Er2In2La2O (I4/mmm, #139) by r2SCAN → magnetic moment 0.82 μB/atom
AsCu3Te4 (I-42m, #121) by PBEsol → calculated band gap 0.00 eV
Ag2SiO3 (P212121), +1.6% uniaxial strain along [010], other dimensions held by r2SCAN → calculated band gap 1.02 eV
Ga3Mg2Ru2 (C2/m, #12) by PET-OMat-S (machine-learned potential) → volume 17.0 Å³/atom
Pb2V (P6222, #180) by r2SCAN (remark: not the ground state) → volume 24.9 Å³/atom
Al2MgO4 spinel by HSE06 → electron effective mass 0.38 m_e
Ge2Pb2Si (Cm, #8) by mBEEF (remark: doubtful: it includes the strain energy of another functional's geometry) → formation energy 0.23 eV/atom
C3Te2 (Cmce, #64) by vdW-DF → calculated band gap 0.60 eV
Bi2GeS7Sb2 (P-3m1, #164) by rVV10 (remark: without LO-TO splitting) → highest zone-center phonon 262 cm-1
AsBiTe (Pnma, #62) by r²SCAN+D3(BJ) (remark: doubtful: it includes the strain energy of another functional's geometry) → formation energy -0.05 eV/atom
3R-Se2Ta (R3m, #160) by HISS → calculated band gap 0.00 eV [lab value: band gap = 0 eV (a metal, no gap)]
At3P (R-3, #148), +0.75% biaxial strain parallel to (0001) by PET-MAD-S 1.6+D3(BJ) (machine-learned potential) (remark: doubtful: it relaxed to a cell whose proportions differ from the given one's by over 8%) → energy relative to the unstrained cell 0.357 meV/atom, mean in-plane stress, positive in tension 0.167 GPa
S8SnTi2Zr (P3m1, #156) by r²SCAN+rVV10 → hole mass (harmonic mean over directions) 1.020 m_e
Co6Mn5Fe (C2/m) by PBEsol (remark: doubtful) → magnetic moment 0.11 μB/atom
S2W (P-6m2, #187), +0.75% biaxial strain parallel to (0001) by rev-vdW-DF2 → hole mass (harmonic mean over directions) 0.720 m_e, energy relative to the unstrained cell 1.677 meV/atom, mean in-plane stress, positive in tension 2.073 GPa [lab value: S2W (single layer, P63/mmc): hole mass = 0.4 m_e (monolayer, film, 110 K, ARPES)]
C3H5As3O8 (Cmc21, #36) by LDA (remark: doubtful: it includes the strain energy of another functional's geometry) → formation energy -0.66 eV/atom